Formula	Symmetry	measured	Theory	Cell volume per atom [Å^3/atom]
Rh2FeGa	#139	-	r²SCAN	13.4
LiLaBi2	#129	-	r²SCAN	28.8
vanadium digermanide (VGe2)	#180	-	r²SCAN	14.4
TiMoN2	P4/mmm	-	r²SCAN	9.9
SrMg3H8	#221	-	r²SCAN	10.6
LaNbSi3	P63/mmc	-	r²SCAN	19.6
Cs2Pt3Se4	#69	-	HSE06	30.6
CaAu6Bi2	#156	-	r²SCAN	21.4
Mg4CdO5	#12	-	r²SCAN	10.1
orthorhombic barium pyrophosphate	-	volume = 16.33 Å³/atom (298 K, diffraction)	r²SCAN	16.5
NbCoB2	#62	volume = 9.72 Å³/atom (diffraction)	PBEsol	9.4
Ti2AlB2	#65	-	r²SCAN	11.3
Th3Pt4	#148	-	r²SCAN	22.7
FeRh6B3	#36	-	r²SCAN	11.5
CoGaGe	#62	-	r²SCAN	14.4
FeCo3Al2	#164	-	r²SCAN	11.3
LiHf2H6	#139	-	r²SCAN	8.5
MnCoB	#69	-	r²SCAN	9.1
Hf3Al4C6	#166	-	r²SCAN	11.9
chalcopyrite CdSnAs2	I-42d	-	r²SCAN	28.4
α-tin monosulfide	#62	volume = 24.54 Å³/atom (diffraction)	rev-vdW-DF2	24.6
Mn2CoSn	Imm2	-	r²SCAN	15.1
SrSiN2	#14	volume = 13.71 Å³/atom (150 K, diffraction)	r²SCAN	13.8
La4In	#87	-	r²SCAN	33.3
antifluorite sodium telluride	-	volume = 32.42 Å³/atom (diffraction)	r²SCAN	32.1
rock salt strontium selenide	-	volume = 30.23 Å³/atom (diffraction)	r²SCAN	30.9
CaNi2SnAs	#107	-	r²SCAN	18.2
YAgTe2	#113	-	r²SCAN	29.9
filled skutterudite SrFe4Sb12	-	-	r²SCAN	23.1
Mg3Ni3MnO8	#166	-	r2SCAN+U	9.7
Sc5Te2	#63	-	r²SCAN	23.1
Rb4CuSi2O7	#2	-	r2SCAN+U	18.5